Simulation summary

We ran HSE06+D3(BJ) on P in P2/m (-0.5% uniaxial strain along [010]) and found that its mean atomic volume is 18.1 Å^3/atom. Experimentally, unstrained P (Cmce) has a volume of 19.03 Å³/atom (293 K, diffraction).
When carborundum in Imm2 (P = 4 GPa) is calculated with HSE06 hybrid DFT, the mean atomic volume is 11.0 Å^3/atom. In the lab, SiC (R3m) at ambient pressure shows a volume of 10.33 Å³/atom (diffraction).
When KCaI2Br in Cmcm is calculated with HSE06 hybrid DFT, the mean atomic volume is 38.5 Å^3/atom.
When HfTiMo2Si4 in Pm is calculated with DFT (PBEsol), the mean atomic volume is 14.8 Å^3/atom.
We ran DFT (PBEsol) on PbMg4TeS2Se2 in Cm and found that its mean atomic volume is 22.1 Å^3/atom.
When Pb2Ge2SeTe3 in R-3m is calculated with MACE-MPA-0 (machine-learned potential), the mean atomic volume is 29.7 Å^3/atom.
When AuPt2Zn in I-4m2 (-3% biaxial strain in the (001) plane) is calculated with DFT (PBEsol), the mean atomic volume is 14.9 Å^3/atom.
When Cs2ZrCl6 in P-3m1 (+0.5% uniaxial strain along [1-100]) is calculated with MS1, the mean atomic volume is 33.2 Å^3/atom. Experimentally, unstrained Cs2ZrCl6 (Fm-3m) has a volume of 31.50 Å³/atom (diffraction).
We ran PET-OMat-S+D3(BJ) (machine-learned potential) on Ba2SCl2 in P-3m1 and found that its mean atomic volume is 32.5 Å^3/atom.
We ran PET-OMat-S (machine-learned potential) on CuHf2Sb3 in P-4m2 and found that its mean atomic volume is 21.9 Å^3/atom. Experiment gives CuHf2Sb3 (P-4m2) a volume of 22.03 Å³/atom (diffraction).
We ran MACE-MPA-0 (machine-learned potential) on K2TeBr3Cl3 in Cm and found that its mean atomic volume is 34.7 Å^3/atom.
We ran DFT (PBEsol) on ZnCd3Al4As4O4 in P1 and found that its mean atomic volume is 18.0 Å^3/atom.
When RbLiZn3O4 in Cm is calculated with r2SCAN meta-GGA, the mean atomic volume is 12.6 Å^3/atom.
We ran revM06 on RbLaTl2I6 in R3 (remark: doubtful: it relaxed to a cell whose proportions differ from the given one's by over 8%) and found that its mean atomic volume is 50.3 Å^3/atom.
We ran vdW-DF-cx on zinc germanium diphosphide in P-4m2 and found that its mean atomic volume is 19.9 Å^3/atom. Experiment gives ZnGeP2 (I-42d) a volume of 20.05 Å³/atom (diffraction).
When Ruddlesden-Popper dibarium stannate (ε_[110] = +1%, uniaxial) is calculated with r2SCAN meta-GGA, the mean atomic volume is 16.5 Å^3/atom. As measured, unstrained Ba2SnO4 (I4/mmm) has a volume of 16.17 Å³/atom (diffraction).
We ran HSE06 hybrid DFT on Hg2Zn4S3Se3 in P3m1 (ε_[0001] = +2%, uniaxial) and found that its mean atomic volume is 23.7 Å^3/atom.
We ran PET-MAD-S 1.6 (machine-learned potential) on FrRbK2OBr2 in I4mm and found that its mean atomic volume is 36.2 Å^3/atom.
When MgZn2Ga3 in Cmmm is calculated with DFT (PBEsol), the mean atomic volume is 16.5 Å^3/atom.
We ran HSE06 hybrid DFT on Zr2WMo3 in R-3m and found that its mean atomic volume is 18.1 Å^3/atom.
When Pt2AlGa in P4/mmm is calculated with HSE06 hybrid DFT, the mean atomic volume is 14.6 Å^3/atom.
We ran DFT (PBEsol) on Ba2Co2Zn in R-3m and found that its mean atomic volume is 28.2 Å^3/atom.
When BaSiSe3 in C2/m is calculated with SevenNet-0+D3(BJ) (machine-learned potential), the mean atomic volume is 28.6 Å^3/atom.
When C54 titanium disilicide in Fddd is calculated with HSE06 hybrid DFT, the mean atomic volume is 13.9 Å^3/atom. Experiment gives TiSi2 (Fddd) a volume of 14.14 Å³/atom (diffraction).
When Li2CaGeSe2S2 in Fmm2 is calculated with DFT (PBEsol), the mean atomic volume is 20.5 Å^3/atom.
When gallia in R-3 is calculated with HSE06 hybrid DFT, the mean atomic volume is 10.1 Å^3/atom. Measurements on Ga2O3 (C2/m) find a volume of 10.44 Å³/atom (273 K, diffraction).
When MgNiO2 in Pmmm is calculated with PET-OMat-S (machine-learned potential), the mean atomic volume is 9.5 Å^3/atom.
When dipotassium ditelluride in P63/mmc is calculated with Hartree-Fock, the mean atomic volume is 49.1 Å^3/atom. Experiment gives it a volume of 42.70 Å³/atom (diffraction).
We ran PET-MAD-S 1.6 (machine-learned potential) on MgCd2WN4 in I-42m and found that its mean atomic volume is 14.5 Å^3/atom.
When In4GaPSb4 in R3m is calculated with r2SCAN meta-GGA, the mean atomic volume is 32.0 Å^3/atom.
We ran PET-OMAD-S (machine-learned potential) on AlGa5N6 in R3 and found that its mean atomic volume is 11.2 Å^3/atom.
We ran revPBE0 on InGa3P2Sb2 in C2 and found that its mean atomic volume is 25.9 Å^3/atom.